Simulation summary

PBE+D3 gives rock-salt BaSe(001) [Fm-3m, No. 225] (6.7 Å film) an ionization energy of 4.19 eV. As measured, BaSe (cubic, Fm-3m) has an ionisation energy of 4.7 eV (298 K, photoelectric threshold).
r2SCAN meta-GGA gives Cd substituting for In in In2Ga4P3Sb3 [Pmm2] (1 in 4) a density of states within about 0.4 eV of the Fermi level of 0.095 states/eV per atom.
DFT (PBE) gives rhombohedral LiGaS2 [R3m, No. 160] an energy of formation of -0.87 eV/atom.
DFT (PBEsol) gives the (100) surface of Au2Cu2InSn [I4mm] (4.0 Å film) a density of states within about 0.2 eV of the Fermi level of 0.450 states/eV per atom.
WC predicts that the (11-20) surface of Ga2AlN3 [P3m1] (6.4 Å film) has an ionization energy of 5.73 eV.
DFT (PBEsol) predicts that the (010) surface of Li2ScBiS4 [C2/m] (9.4 Å film) has a mean distance to the nearest neighbour of 2.477 Å, a distance between the film's outermost nuclei of 7.973 Å and a shortest distance between two atoms of 2.332 Å.
DFT (PBE) predicts that CoNiSi2 [Pmc21] has a density of states within about 0.2 eV of the Fermi level of 0.339 states/eV per atom.
PW91 predicts that cubic perovskite CaSnO3 [Pm-3m, No. 221] has a calculated band gap of 1.53 eV. When CaSnO3 (Pnma) is measured, the optical gap is 4.44 eV (at an unstated temperature).
PET-OMat-S (machine-learned potential) predicts that tetragonal HfCoNiSi2(100) [I-4m2, No. 119] (5.6 Å film) has a surface energy of 2.23 J/m2.
DFT (PBE) gives RbScO2 [P63/mmc] a volume of 15.0 Å³/atom. When it is measured, the volume is 14.63 Å³/atom (diffraction).
r2SCAN+rVV10 gives orthorhombic ThFe2CSi [Cmcm, No. 63] a density of states within about 0.2 eV of the Fermi level of 0.566 states/eV per atom.
DFT-LDA predicts that the (100) surface of ZrTiSi2 [Pmn21] (7.5 Å film) has a work function of 3.98 eV.
r2SCAN meta-GGA predicts that P substituting for S (site 4 of 5) in 15R-ZnS [R3m] (1 in 20) (remark: doubtful: the moment doesn't fit the electron count, so bands are partly filled on this k-mesh) has a net spin moment of the cell of 0.778 μB and a largest spin moment on one atom of 0.194 μB.
PW91 predicts that a (001) film of TeO2 (about 9 Å thick, with Si for the outermost Te) has an electron affinity of 3.11 eV.
SevenNet-0 (machine-learned potential) predicts that a Zr atom occupying a Ti lattice site in rhombohedral TiNbCN [R3m, No. 160] (1 in 7) has a substitution energy of 0.34 eV.
DFT (PBE) gives the (110) surface of B2 PdCu [Pm-3m] (12.8 Å film) (remark: doubtful) a density of states within about 0.2 eV of the Fermi level of 0.731 states/eV per atom.
r2SCAN+rVV10 gives the (001) surface of CrTe [Fm-3m] (17.2 Å film) (remark: doubtful: it includes the strain energy of another functional's geometry) a surface energy of 0.55 J/m2.
DFT-LDA gives a neutral Cu monovacancy (site 1 of 6) in trigonal Cu6SeS5 [P3m1, No. 156] (36-atom cell) a density of states within about 0.4 eV of the Fermi level of 0.362 states/eV per atom.
MACE-MPA-0+D3(BJ) (machine-learned potential) predicts that a neutral O monovacancy in α-ThSiO4 (36-atom cell, from the pure elements) has a defect formation energy of 5.90 eV.
PBE+D3(BJ) predicts that a sheet of rhombohedral Zn2PBr [R3m, No. 160] (4 layers) has a mean distance to the nearest neighbour of 2.363 Å, a height between the outermost atoms of 24.05 Å and a mean spacing of the layers of 6.804 Å.
r2SCAN meta-GGA gives a sheet of monoclinic BiSb3Se3Te3 [Cm, No. 8] (1 layer) (remark: doubtful: it includes the strain energy of another functional's geometry) an energy of formation of -0.20 eV/atom.
PBE+D3(BJ) gives a sheet of monoclinic BiInTe3 [C2/m, No. 12] (2 layers) (remark: doubtful: the cells may differ in a second way, such as a distortion that only some of them made, so their differences needn't come from the stated change) an ionization energy of 5.23 eV.
SevenNet-0+D3(BJ) (machine-learned potential) gives a sheet of hexagonal WS2 [P63/mmc, No. 194] (1 layer) a cleavage energy of 0.52 J/m2.
DFT (PBE) gives rhombohedral In2CN [R-3m, No. 166] a lattice constant a of 3.343 Å and a lattice constant c of 16.86 Å.